DFT results

formula & symmetry & case & measured & functional & remark & cell volume per atom [Å^3/atom] \\
\hline
Ni$_{3}$Cu$_{3}$Al$_{2}$ & R-3m & - & - & PBE & - & 12.0 \\
Ga$_{3}$PAsSb & P3m1 & - & - & r2SCAN+rVV10 & - & 23.6 \\
Li$_{2}$Ag$_{3}$F$_{6}$ & C2/m & - & - & PBE & - & 12.9 \\
Au$_{4}$PbGeP$_{4}$ & Amm2 & - & - & PBE & - & 20.9 \\
Si$_{7}$C & P-43m & - & - & CHGNet 0.3.0 (machine-learned potential) & - & 17.2 \\
LiCo3O4 & Cmmm & at 20 GPa & - & LDA & doubtful & 7.2 \\
w-BN & P63mc & at 8 GPa & BN (F-43m) at ambient pressure: volume 5.91 Å³/atom (diffraction) & MS2 & - & 5.7 \\
K6ZnSe4 & P63mc & at 1.5 GPa & - & PET-MAD-S 1.6 (machine-learned potential) & - & 30.2 \\
Eu2CoMoO6 & Immm & - & - & PBE+U & - & 12.7 \\
In$_{6}$P$_{3}$As$_{2}$Sb & P-4m2 & - & - & PET-OMAD-S (machine-learned potential) & - & 27.7 \\
LiTaO3 & Amm2 & - & LiTaO3 (R3c): volume 10.56 Å³/atom (diffraction) & r2SCAN & - & 12.2 \\
BaCa$_{3}$O$_{4}$ & C2/m & (010) plane strained biaxially by -2.25% & - & PET-OMat-S (machine-learned potential) & - & 15.7 \\
Al2PAs & P3m1 & - & - & GFN1-xTB (tight binding) & - & 21.4 \\
CaF2-type cobalt disilicide & - & pressurized to 3 GPa & CoSi2 (Fm-3m) at ambient pressure: volume 12.87 Å³/atom (diffraction) & PET-OMat-S (machine-learned potential) & - & 12.6 \\
IrIn$_{6}$Sn$_{2}$O$_{8}$ & Fm-3m & - & - & PBE & - & 16.6 \\
InBSi & P63/mmc & - & - & r2SCAN & - & 17.4 \\